When terbium orthophosphate (space group I41/amd, tetragonal) is calculated with r2SCAN, the ε∞ is 3.13.
Measurements on Tl2S (anti-CdI2 type) find a formation enthalpy of -97 kJ/mol. When Tl2S (space group R3) is calculated with HSE06, the formation energy from the elements is -0.4 eV atom⁻¹.
As measured, LiZnP (F-43m) has a volume of 16.08 Å³/atom (diffraction). We ran HSE06+D3 on Nowotny–Juza lithium zinc phosphide and found that its mean atomic volume is 15 Å3/atom.
When K2Hg(CN)4 (Fd-3m) is measured, the formation enthalpy is -0.0303 eV/atom. When spinel-type mercuric potassium cyanide is calculated with HSE06, the formation energy from the elements is 0.0 eV atom⁻¹.
When antifluorite dilithium selenide is calculated with rVV10, the theoretical direct gap Eg^dir is 3.21 eV.
We ran B3LYP on sodium lutetium sulfide (space group R-3m, rhombohedral) (on the r2SCAN structure) and found that its theoretical direct gap Eg^dir is 4.74 eV.
Measurements on CoPdO2 (R-3m) find a = 2.83, c = 17.73 Å (3R delafossite, 300 K). We ran B3LYP on delafossite palladium cobalt oxide and found that its cell length a is 2.870 Å and its c lattice constant is 17.803 Å.
Experimentally, ZnTe (F-43m) has a bulk modulus of 51 GPa (cubic ZnS type, mean cation polyhedral modulus, equals crystal's by symmetry). We ran PBE on zinc telluride and found that its incompressibility is 43 GPa.
As measured, EuS (Fm-3m) has a C44 of 27.3 GPa (cubic, 77 K). When rock-salt EuS (space group Fm-3m) is calculated with PBE+D3, the c33 is 158 GPa, the c44 is 28.6 GPa and the c66 is 28.6 GPa.
When Ba5(BO3)3F (space group Pnma, orthorhombic) is calculated with HSE06, the formation energy from the elements is -3.0 eV atom⁻¹.
When orthorhombic CsPbBr3 (space group Pnma) (on the r2SCAN+rVV10 structure) is calculated with G0W0 from r2SCAN, the theoretical E_gap is 3.7 eV.
Measurements on AlN (P63mc) find a zone-centre TO phonon of 671.6 cm⁻¹ (wurtzite, E1, extrapolated to 0 K, Raman). We ran HSE06+D3 on aluminium nitride (remark: the highest polar mode's) and found that its zone-center transverse-optic mode frequency ωTO is 702 1/cm.
In the lab, VIr (Cmmm) shows a = 5.791, b = 6.756, c = 2.796 Å (diffraction, on the paper's own axes). We ran OFR2 on orthorhombic VIr and found that its cell length a is 5.742 Å, its lattice constant b is 6.698 Å and its c lattice constant is 2.795 Å.
As measured, ZnO (P63mc) has a C33 of 209.5 GPa (hexagonal), a C44 of 42.3 GPa (single crystal) and a C66 of 44.29 GPa (wurtzite). We ran B3LYP on zinc(II) oxide and found that its c33 is 220 GPa, its c44 is 44.7 GPa and its c66 is 48.9 GPa.
As measured, Li2SO4·H2O (P21) has a refractive index of 1.465 (least principal value) and a size of the birefringence of 0.024 (single crystal, at 1064 nm). We ran r2SCAN+D3 on Li2SO4·H2O (space group P21, monoclinic) (remark: of the electrons alone, at long wavelengths) and found that its optical index n is 1.49 and its n_max − n_min is 0.0343.
In experiments on YCl3 (C2/m), the formation enthalpy is -1000 kJ/mol (298 K, evaluated from experimental literature data). When yttrium(III) chloride (space group C2/m, monoclinic) is calculated with PET-MAD (a learned potential that was trained on r2SCAN), at its own relaxed structure and not DFT's, the formation energy from the elements is -2.6 eV atom⁻¹.
Measurements on BP (F-43m) find a zone-centre TO phonon of 799 cm⁻¹ (zincblende, 298 K, Raman scattering). We ran LDA on zinc-blende BP (space group F-43m) and found that its zone-center transverse-optic mode frequency ωTO is 822 1/cm.
Experimentally, As (R-3m) has a = 3.76, c = 10.548 Å (trigonal). When gray arsenic is calculated with vdW-DF2 (remark: it relaxed far from the starting structure), the cell length a is 3.823 Å and the c lattice constant is 13.621 Å.
As measured, Ti4Ni2O (Fd-3m) has a volume of 12.98 Å³/atom (diffraction). When eta-Ti4Ni2O is calculated with PBE+D3, the mean atomic volume is 12 Å3/atom.
Experimentally, WB (I41/amd) has a bulk modulus of 381 GPa (powder, radial X-ray diffraction in a diamond anvil cell to 36 GPa). When MoB-type tungsten monoboride is calculated with vdW-DF2, the incompressibility is 306 GPa.
As measured, BaHgSe2 (Pmc21) has a = 4.358, b = 14.881, c = 7.59 Å (153 K, diffraction, on the paper's own axes). We ran vdW-DF2 on BaHgSe2 (barium mercury selenide) (space group Pmc21, orthorhombic) and found that its cell length a is 4.531 Å, its lattice constant b is 15.598 Å and its c lattice constant is 7.920 Å.
We ran B3LYP on double perovskite strontium aluminum niobate and found that its ε∞ is 4.01.
As measured, MnNiSb (F-43m) has a = 5.915 Å (MgAgAs type). When half-Heusler MnNiSb is calculated with HSEsol, the cell length a is 5.864 Å.
Experimentally, HoIr2 (Fd-3m) has a volume of 17.51 Å³/atom (diffraction). We ran r2SCANh on cubic Laves phase HoIr2 and found that its mean atomic volume is 18 Å3/atom.
When K4Ge(P2S6)2 (space group C2/c, monoclinic) is calculated with PBE, the theoretical direct gap Eg^dir is 2.20 eV.
We ran HSEsol on EuIrGe3 (europium iridium germanide) (space group I4mm, tetragonal) and found that its c33 is 189 GPa, its c44 is 49.0 GPa and its c66 is 51.8 GPa.
We ran HSEsol on scheelite-type europium(II) tungstate and found that its theoretical direct gap Eg^dir is 1.93 eV.
When rubidium cobalt trifluoride (space group Pm-3m, cubic) is calculated with r2SCAN+rVV10, the mean atomic volume is 14 Å3/atom.
Experiment gives CaCuP2O7 (P21/c) a volume of 11.77 Å³/atom (diffraction). When CaCuP2O7 (space group P21/c, monoclinic) is calculated with revPBE+D3, the mean atomic volume is 12 Å3/atom.
We ran G0W0 from r2SCAN on scheelite SrWO4 (space group I41/a) (on the r2SCAN structure) and found that its theoretical E_gap is 7.2 eV.
Measurements on CaB6 (Pm-3m) find a Young's modulus of 451.11 GPa (293 K). We ran vdW-DF-cx on CaB6 (space group Pm-3m) and found that its rigidity modulus μ of the isotropic aggregate is 82.3 GPa, its Young's modulus of a randomly oriented polycrystal is 209 GPa, its aggregate Poisson's ratio is 0.268, its c11 is 435 GPa, its c12 is 7.9 GPa and its c13 is 7.9 GPa.
When cadmium orthosilicate (space group Fddd, orthorhombic) is calculated with revTPSS, the theoretical direct gap Eg^dir is 1.72 eV.